crystal	symmetry	case	theory	result	expt.
PtZrHfSe6	P3m1	sheared by +2.25% between the [11-20] and [1-100] axes	optB88-vdW	total energy per atom referenced to zero strain 1.777 meV atom⁻¹; shearing stress 1.042 GPa	-
pyrite-type GeO2	-	-	r2SCAN+D3(BJ)-ATM	atomic volume 8.6 Å^3/atom	GeO2 (P42/mnm): volume 9.22 Å³/atom (diffraction)
ordered Zr0.5Hf1.5Ta	P4/mmm	-	rev-vdW-DF2	density of states N(E) averaged over approximately EF ± 0.2 eV 1.729 states/eV per atom	-
HfTi2Sb	P4/mmm	-	PBEsol	bulk modulus B0 121 GPa	-